DFT results

Compound & Space group & Case & Method & Remark & Result & lab value \\
\hline
Cu2FeS8Sn3 & R-3m, #166 & - & an optimally tuned hybrid with spin-orbit coupling & - & theoretical VBM–CBM gap 1.49 eV & - \\
ReCu63 & Fm-3m & - & DFT-r2SCAN & - & formation energy from the elements 0.03 eV atom⁻¹ & - \\
Ba2PrGaS5 & Fmmm & (011) surface & DFT-r2SCAN & 4f levels left out & ionisation energy 5.30 eV & - \\
V6Ni16Si7 & Fm-3m & (100) surface & DFT-r2SCAN & - & surface energy σ 2.42 J m-2 & - \\
Nb4FeP & I422 & - & DFT-r2SCAN & - & shear modulus 110 GPa; Young's modulus E 278 GPa & - \\
Co4MgTi3 & R-3m, #166 & (11-20) slab & DFT-r2SCAN & - & Ead (intact NH3, r2SCAN) -1.07 eV & - \\
CuGa3As2Te2 & P-4m2 & (001) surface & DFT-r2SCAN & may be polar & surface energy σ 0.98 J m-2 & - \\
STa & P-6m2, #187 & - & r²SCAN+rVV10 & - & calculated density 11.62 g/cm3; E_compound − E_competing phases 215 meV/atom; cohesive energy 6.56 eV atom⁻¹; total DOS at the Fermi energy 0.58 per eV per atom & STa (phase not stated): density = 9.2 g/cm³ \\
Ce2Nd2O7 & Cmcm, #63 & - & DFT-r2SCAN & - & shear modulus 62 GPa; Young's modulus E 164 GPa & Ce2Nd2O7 (C-type rare earth structure, Ia-3): Young's modulus = 126 GPa (ceramic, 94.6% dense pellet, likely corrected to full density, sound velocity) \\
Cs3IO5 & P4/nmm, #129 & (101) slab & DFT-r2SCAN & - & ionisation energy 3.41 eV & - \\
Ag5Al & P-62m, #189 & (0001) slab & DFT-r2SCAN & on the Ag side of (0001), next to Ag & r2SCAN H2(g) dissociative chemisorption barrier 1.067 eV; energy of dissociatively adsorbed H2 with adjacent fragments, using the r²SCAN functional 0.46 eV; ETS for H2 dissociation in r2SCAN 1.07 eV & - \\
TbBiV2O8 & I-4m2 & - & r²SCANh & 4f moments left out & magnetic moment 0.00 μ_B/atom & - \\
LaSm3 & P63/mmc, #194 & - & DFT-r2SCAN & 4f moments left out & largest atomic magnetic moment 0.22 μ_B; saturation magnetization 0.00 T; magnitude of the spin polarization at the Fermi level 0.00 %; energy of the lowest non-ferromagnetic order relative to the ferromagnetic state -10 meV per magnetic atom & - \\
La2Mo3O12 & C2/c & - & DFT-HSE06 & - & theoretical Eg^dir 5.26 eV; theoretical Eg^SOC 5.26 eV; calculated density 4.82 g/cm3; E_compound − E_competing phases 21 meV/atom & band gap = 3.6 eV (crystalline La2Mo3O12 with isolated MoO4 tetrahedra, powder, diffuse reflectance), density = 4.77 g/cm³ (given as specific gravity) \\
Bi2Hf4Ni & I4/mcm, #140 & - & DFT-r2SCAN & - & K0 89 GPa & - \\
Ga2SSn & I-42d, #122 & - & DFT-r2SCAN & - & mean atomic volume 25.0 A^3/atom & - \\
Al5Co6Fe & Cmmm, #65 & (010) slab & DFT-r2SCAN & - & surface energy σ 2.12 J m-2 & - \\
Hf12N7Ti & R-3, #148 & - & DFT-PBEsol & - & shear modulus 75 GPa; Young's modulus E 199 GPa & - \\
CNb3Si & Cmcm, #63 & N interstitial & DFT-r2SCAN & - & E_bind (single N interstitial) -0.32 eV; change in cell volume induced by one extra nitrogen atom 8.6 Å^3; Δμ_tot of the cell upon incorporation of a single N atom 0.00 μ_B & - \\
InLaO6Te & P-31c, #163 & - & DFT-r2SCAN & - & calculated density 6.11 g/cm3; E_compound − E_competing phases 11 meV/atom; cohesive energy 5.00 eV atom⁻¹ & - \\
AgBi2La & P4/nmm, #129 & neutral Bi vacancy & r²SCAN+rVV10 & - & net magnetic moment of the vacancy supercell relative to the pristine supercell 0.00 μ_B & - \\
N2Zr3 & Immm, #71 & - & RPBE & - & Ead of H using RPBE -0.611 eV & - \\
Sr6YRh(BO3)6 & R-3 & - & DFT-HSE06 & - & theoretical Eg^dir 4.41 eV & - \\
Mg27PoSe26 & Fm-3m & - & DFT-r2SCAN & - & magnetic moment 0.00 μ_B/atom & - \\